[HSE06] NaScPb2O6 in R3, +1% biaxial strain in the (10-10) plane, other dimensions held: calculated bandgap = 1.88 eV
[BLYP] magnesium tantalum carbide (MgTa₃C) in Pm3̄m (remark: doubtful: it includes the strain energy of another functional's geometry): formation energy = -0.05 eV atom⁻¹
[r2SCAN] intermetallic PtNiAl₂ in I4̄m2: ρ_0λ within the basal plane = 11.60 10⁻¹⁶ Ω m², ρ_0λ along c = 20.25 10⁻¹⁶ Ω m²
[MACE-MPA-0+D3(BJ) (machine-learned potential)] FeO2 in P42nm, +1.6% uniaxial strain along [100], other dimensions held: maximum zone-centre phonon frequency ω_max of the modelled cell = 482.1 cm-1, E_strain = 1.069 meV atom⁻¹, longitudinal stress in uniaxial tension (+) or compression (−) = 2.157 GPa
[PBEsol] orthorhombic tridymite (SiO2) in C2221, +1% biaxial strain in the (100) plane: lowest optical phonon frequency at Γ (imaginary shown as negative) = 29.04 cm-1
[r2SCAN+D4] AlN in F-43m: atomic volume = 10.3 Å³ per atom [experimental value: AlN (P63mc): volume 10.43 Å³/atom (diffraction)]
[PBEsol] InB₃N₄ in P4̄3m: polycrystalline shear modulus in the Voigt-Reuss-Hill approximation = 150.3 GPa, Young's modulus E in the Hill approximation = 382.0 GPa, elastic stiffness c11 = 457.2 GPa, elastic stiffness c12 = 187.6 GPa, elastic stiffness c44 = 161.7 GPa
[r2SCAN] GaAl₂BAs₄ in P3m1: theoretical density = 4.374 g cm⁻³, average nearest-neighbor distance = 2.313 Å, lattice parameter a = 3.852 Å, c-axis length = 12.83 Å, mean first-shell distance ⟨R⟩ for the As site = 2.370 Å
[LDA] niobium cobalt silicide (NbCoSi) in F4̄3m: atomic volume = 14.2 Å³ per atom
[r2SCAN] strontium calcium antimonide (SrCa₃Sb₈) in Cm: formation energy = -0.74 eV atom⁻¹
[HSE06] half-Heusler TiPdGe: atomic volume = 17.1 Å³ per atom [experimental value: TiPdGe (P-62m): volume 15.52 Å³/atom (293 K, diffraction)]
[HISS+SOC] cadmium mercury zinc selenide (CdHg₄Zn₃Se₈) in R3m: calculated bandgap = 0.74 eV